Simulation summary

PBEsol gives magnesium nitrate (Mg(NO3)2) (space group Pa-3, cubic) a V/N of 12 Å³/atom.
r2SCAN+rVV10 gives a (0001)-oriented surface of KBeAs (space group P63/mmc, hexagonal) a surface energy σ of 0.7 J/m^2.
r2SCAN gives a (110)-oriented surface of NiZnSi (space group F-43m, cubic) (treated as non-magnetic) a surface energy σ of 1.5 J/m^2.
r2SCAN predicts that BeCN2 (space group P21/c, monoclinic) has a V/N of 8 Å³/atom.
LDA gives a (001)-oriented surface of K4Sc14Se21 (space group C2/m, monoclinic) a surface energy σ of 0.3 J/m^2.
HSE06 gives hexagonal strontium nickelate (space group P63/mmc, hexagonal) a theoretical VBM–CBM gap of 3.0 eV.
r2SCAN predicts that Ti2GaSnC (space group R3m) has a crystal density of 6.17 g/cm^3, a formation energy ΔE_cp relative to the most competing phases of 57 meV/atom, an atomisation energy per atom of 5.24 eV per atom and an electronic DOS g(E_F) of 0.38 per eV per atom.
r2SCAN predicts that a (105)-oriented surface of Fe5Al4Si (space group P4/mmm, tetragonal) has an E_ads(H) from r2SCAN of -0.43 eV.
In the lab, FeGa (R-3m) shows a volume of 13.33 Å³/atom (diffraction). r2SCAN gives FeGa (space group Pmna, orthorhombic) a V/N of 13 Å³/atom.
r2SCAN gives Hf8N (space group Pnnm, orthorhombic) a crystal density of 13.13 g/cm^3, a formation energy ΔE_cp relative to the most competing phases of 7 meV/atom, an atomisation energy per atom of 6.66 eV per atom and an electronic DOS g(E_F) of 0.58 per eV per atom.
r2SCAN gives a (0001)-oriented surface of CoNi4Cu11 (space group R3m, rhombohedral) (slab: large) an E_ads(H) from r2SCAN of -0.43 eV, an E_ads(S) from r2SCAN of -1.39 eV and a hydrogen adsorption energy minus sulfur adsorption energy with the r2SCAN meta-GGA functional of 0.97 eV.
PBEsol gives Na6O(SO4)2 (space group Fm-3m) a crystal density of 2.54 g/cm^3 and a formation energy ΔE_cp relative to the most competing phases of -17 meV/atom.